## HfZrS₂Se₂ [Pm, no. 6], uniaxial [010] strain of +0.8%
PBE+D3(BJ) results
energy relative to the unstrained cell: 0.521 meV/atom
uniaxial stress, positive in tension: 0.964 GPa

## Ba2MgCrO6 [P4/mmm]
GGA-PBEsol results
density of states within about 0.2 eV of the Fermi level: 0.349 states/eV per atom

## CeRu₂Si₂ [I4/mmm, no. 139], -1% (001) biaxial strain
SevenNet-0 (machine-learned potential) results
energy relative to the unstrained cell: 2.720 meV/atom
mean in-plane stress, positive in tension: -2.573 GPa

## SrZnPF [P4/nmm]
GGA-PBEsol results
remark: doubtful
mean electronic relative permittivity: 7.485
long-wavelength refractive index (mean over directions): 2.736

## TaRuCo₂ [P4/mmm, no. 123], +1.5% shear deformation between [001] and [110]
GGA-PBE results
mean distance to the nearest neighbour: 2.623 Å
shortest distance from Co to its first shell of neighbours: 2.623 Å
longest distance from Co to its first shell of neighbours: 2.651 Å

## orthorhombic cupric telluride
r²SCAN+D3(BJ) results
lattice constant a: 3.218 Å
lattice constant b: 3.957 Å
lattice constant c: 7.039 Å
density: 7.083 g/cm³
mean distance to the nearest neighbour: 2.582 Å
experimental value: a = 3.1, b = 4.02, c = 6.86 Å (diffraction, on the paper's own axes), density 7.09 g/cm³ (orthorhombic, 298 K)

## FePdPt₂ [Pmmm, no. 47], +0.75% shear deformation between [010] and [100]
GGA-PBEsol results
mean distance to the nearest neighbour: 2.698 Å
shortest distance from Pt to its first shell of neighbours: 2.698 Å
longest distance from Pt to its first shell of neighbours: 2.723 Å

## AgCuO4 [Imma], -1% uniaxial strain along [010]
MACE-MPA-0 (machine-learned potential) results
volume: 14.2 Å³ per atom

## In₃Al₅N₈ [Pm, no. 6], using the Ga₃Al₅N₈ cell parameters
r²SCAN results
static dielectric constant: 8.4

## Zn₂PCl [P3m1, no. 156], -2.4% (0001) biaxial strain
MACE-MPA-0+D3(BJ) (machine-learned potential) results
volume: 21.5 Å³ per atom

## rocksalt strontium monosulfide [Fm3̄m, no. 225], pressurized to 6 GPa
TPSS results
hole mass (harmonic mean over directions): 0.504 m_e

## 4H-germanium [P6₃/mmc, no. 194], -3% (0001) biaxial strain
Tersoff (force field) results
volume: 21.6 Å³ per atom
experimental value: unstrained Ge (Fd-3m): volume 22.63 Å³/atom (298 K, diffraction)

## BaZrPb2S7 [Imma]
GGA-PBE results
density of states within about 0.4 eV of the Fermi level: 0.320 states/eV per atom

## BiTaSe₄ [P6̄m2, no. 187]
WC results
density of states within about 0.2 eV of the Fermi level: 0.750 states/eV per atom

## Cd₅Hg₃S₇Se [R3m, no. 160], uniaxial [0001] strain of +4.5%
PET-OMat-S (machine-learned potential) results
volume: 27.4 Å³ per atom

## InGaSn₂O₆ [R3, no. 146]
GGA-PBEsol results
density: 6.803 g/cm³
mean distance to the nearest neighbour: 2.068 Å
lattice constant a: 5.510 Å
lattice constant c: 14.43 Å
mean distance from the In site to its 3 nearest neighbours: 2.137 Å